| Formula | Space group | Method | Result | experiment |
|---|---|---|---|---|
| CaPtGa2O5 | Pnma | r²SCAN | ΔH_f -1.79 eV atom⁻¹ | - |
| rhombohedral CoNiO2 | R-3m, rhombohedral | r²SCAN+U | site magnetic moment (max.) 2.59 μ_B; J_s 0.31 T; energy of the lowest non-ferromagnetic order relative to the ferromagnetic state -86.3 meV per magnetic atom | - |
| orthorhombic NiO3Pd | Cmmm, orthorhombic | r²SCAN | cell volume per atom 10.1 Å³/atom | - |
| tetragonal BCuS2 | P-42m, tetragonal | HSE | theoretical E_g 2.02 eV | BCuS2 (I-42d): optical gap = 3.61 eV (at an unstated temperature, by diffuse reflectance, on a powder) |
| hexagonal AsMn2Te | P-6m2, hexagonal | r²SCAN | bulk modulus 64 GPa | - |
| Rb7Si2O7(NO3) | R3 | r²SCAN | theoretical E_g 0.40 eV | - |
| triclinic FeMnO6V2 | P1, triclinic | r²SCAN+U | shear modulus μ 67 GPa; modulus of elasticity 177 GPa | - |
| orthorhombic BeO4Y2 | Fddd, orthorhombic | HSE | theoretical lowest direct bandgap 5.17 eV; theoretical E_g (with SOC) 5.11 eV | - |